Simulation summary

SnCdSe2 in R-3m by PET-OMat-S (machine-learned potential) => ΔEf -0.46 eV per atom
In2MnNi in No. 123 by LDA => average DOS within approximately ±0.4 eV of the Fermi level 0.587 states/eV per atom, spin polarization ratio near the Fermi energy -24.77 %, largest on-site spin moment 3.546 μB
In2Al4As4BiP in P3m1, 2 + 2 superlattice by PBEsol => average DOS within approximately ±0.4 eV of the Fermi level 0.152 states/eV per atom
MoWGe2Si2 in No. 39, 2 + 2 superlattice by PBEsol => calculated band gap Eg 0.00 eV
WGeSi in No. 107 by MACE-MPA-0 (machine-learned potential) => ΔEf -0.13 eV per atom
Bi2Se2Te, 2D sheet, two layers, turned 180°, Se over Te by HSE06@PBE => calculated direct band gap 1.349 eV
InSe, 2D sheet, two layers, turned 180°, Se over In by HSE06@PBE => calculated band gap Eg 1.65 eV
Ti4Al2BiSb in No. 25, 2 + 2 superlattice by PBE => calculated band gap Eg 0.00 eV
AlGaN2 in P-3m1, 4 + 4 superlattice by PBE => reciprocal of the direction-averaged inverse hole effective mass 0.510 mₑ
MgSn2I3Br3 in No. 157, 1 + 1 superlattice by PBEsol+D3(BJ) => CBM effective mass 0.29 mₑ
CeLaTa2Se2 in No. 99 by PBE => mass density 8.486 g/cm^3, average nearest-neighbour interatomic distance 2.880 Å, a-axis lattice constant 3.994 Å, unit-cell parameter c 9.798 Å, average distance from Se to its 5 nearest neighbors 2.922 Å
HfSeTe, sheet, two layers, parallel, Te over Se by PBE+D3(BJ) => a-axis lattice constant 3.809 Å, average nearest-neighbour interatomic distance 2.738 Å, vertical height h between the lowest and highest atoms 10.41 Å, spacing d between monolayer centers in the bilayer 7.041 Å
TaNbS2F4 in P4/mmm, 2 + 2 superlattice by PET-MAD-S 1.6 (machine-learned potential) => cell volume per atom 19.5 Å3/atom
IrPtNi2GeSi3 in No. 6, 1 + 1 superlattice by r2SCAN => average DOS within approximately ±0.4 eV of the Fermi level 0.244 states/eV per atom
Mg3SSe2 in No. 119 by TPSS (remark: doubtful: it includes the strain energy of another functional's geometry) => ΔEf -1.38 eV per atom
PrSbTe in No. 129 by HSE03 => magnetic moment 0.66 μB/atom
Cu by PET-OMat-S (machine-learned potential) => cell volume per atom 11.8 Å3/atom; vs observed: volume 11.81 Å³/atom (diffraction)
LaCoNiGe2 in P4/nmm, 1 + 1 superlattice by LDA => average DOS within approximately ±0.4 eV of the Fermi level 0.872 states/eV per atom, spin polarization ratio near the Fermi energy 2.85 %, largest on-site spin moment 0.404 μB
In2AlGaP2As2 in P1, 2 + 2 superlattice by MS2 => reciprocal of the direction-averaged inverse hole effective mass 0.165 mₑ
B2 MgLi by PBEsol => cell volume per atom 19.8 Å3/atom
CuGaO2 in No. 156 by r2SCAN (remark: doubtful) => average DOS within approximately ±0.4 eV of the Fermi level 0.320 states/eV per atom
WS2, 2D sheet, two layers, turned 180°, S over a hollow by PET-OMAD-S+D3(BJ) (machine-learned potential) => binding energy per unit area between the two layers 0.882 J m-2
ZrSSe, sheet, two layers, turned 180°, S over Zr by optB88-vdW (remark: doubtful) => ionisation energy 6.04 eV
AlVSe4 in No. 10 by LDA => calculated band gap Eg 0.00 eV